Computed values

Q: What does PBE give for MnP in Pnma?
A: The density of electronic states g(E) within roughly 0.2 eV on either side of the Fermi level is 1.046 states/eV per atom.

Q: What does PBEsol give for NiCsI<sub>3</sub> in P6<sub>3</sub>/mmc, No. 194?
A: The effective mass of electrons is 1.19 mₑ.

Task: estimate the PBE+U result for Fe<sub>4</sub>Y<sub>2</sub>Sr<sub>2</sub>O<sub>11</sub> in Cmmm, No. 65.
Answer: average volume per atom 12 Å3/atom

Q: What does PBEsol give for a sheet of HfSnS2Te2 (+1.5% uniaxial strain in its plane, at right angles to a shortest lattice vector)?
A: The unit-cell parameter a is 3.715 angstrom, the unit-cell parameter b is 6.897 angstrom, the avg. NN distance r<sub>NN</sub> is 2.642 angstrom, the out-of-plane distance between the outermost atoms is 3.260 angstrom, the smallest first-neighbour distance of tellurium is 2.902 angstrom and the maximum distance from Te to its first-shell neighbors is 2.968 angstrom.

Task: estimate the PBE result for Bi<sub>2</sub>Sn<sub>2</sub>Au<sub>3</sub> in Cm, No. 8 (under 9 GPa).
Answer: density of electronic states g(E) within roughly 0.2 eV on either side of the Fermi level 0.383 states/eV per atom

Task: estimate the PBEsol result for Ta2Nb3C5 in Immm (-1.5% uniaxial strain along [100]).
Answer: average volume per atom 11 Å3/atom

Task: estimate the PBE result for Zn<sub>3</sub>CdO<sub>4</sub> in P3m1, No. 156.
Answer: calculated energy band gap 0.2 eV
As measured, Zn3CdO4 (alloy, P63mc) has a band gap of 2.46 eV (film, near-band-edge luminescence).

Q: What does PBEsol give for P<sub>2</sub>MnFeO<sub>6</sub> in R3m, No. 160?
A: The average volume per atom is 14 Å3/atom.

Q: What does r2SCAN give for Cu4S2TeSe in P-6m2 (remark: doubtful: it includes the strain energy of another functional's geometry)?
A: The heat of formation is -0.1 eV/atom.

Q: What does PBE give for zinc-blende ZnS in F-43m?
A: The calculated direct band gap is 2.224 eV.
Experimentally, it has a band gap of 3.6 eV (sphalerite, at Γ).

Q: What does PBE give for Al<sub>2</sub>CuInO<sub>4</sub> in P-6m2, No. 187 (remark: without LO-TO splitting)?
A: The highest phonon wavenumber at q = 0 (without LO–TO splitting) is 758 1/cm.

Task: estimate the SevenNet-0 (machine-learned potential) result for WMo7N8 in Cm (+1.5% biaxial strain in the (010) plane).
Answer: average volume per atom 10 Å3/atom

Task: estimate the PBE result for AlGa<sub>2</sub>N<sub>3</sub> in P6<sub>3</sub>mc, No. 186 (remark: doubtful: it includes the strain energy of another functional's geometry).
Answer: heat of formation -0.8 eV/atom

Q: What does PBEsol give for Ni<sub>6</sub>FeMn in P4/mmm, No. 123 (cell parameters taken from MnFePd<sub>6</sub>)?
A: The magnetic moment is 1.3 Bohr magnetons per atom.

Task: estimate the rVV10 result for MoSeTe in P6<sub>3</sub>mc, No. 186.
Answer: effective mass of electrons 0.58 mₑ

Task: estimate the rev-vdW-DF2 result for Ge<sub>2</sub>InSbTe<sub>5</sub> in P-3m1, No. 164.
Answer: heat of formation -0.1 eV/atom